Li2PtO3 (C2/m): calculated and measured properties

### Band gap
| source | value | notes |
|---|---|---|
| DFT (PBEsol) | 1.98 eV | calculated |
| DD-RSH-CAM | 4.97 eV | calculated |
| HSEsol | 3.64 eV | calculated |
| r2SCAN meta-GGA | 2.41 eV | calculated |
| DFT-LDA | 1.91 eV | calculated |
| r2SCANh | 3.40 eV | calculated |
| QSGW | 4.66 eV | calculated |
| WC | 1.96 eV | calculated |
| DFT (PBE) | 1.88 eV | calculated |
| OFR2 | 2.05 eV | calculated |
| TASK | 2.65 eV | calculated |
| r2SCAN+D3(BJ)-ATM | 2.44 eV | calculated |
| HSE06 hybrid DFT | 3.74 eV | calculated |
| GW (G0W0 from r2SCAN) | 3.92 eV | calculated |
| expt. | 2.3 eV | UV-visible reflectance |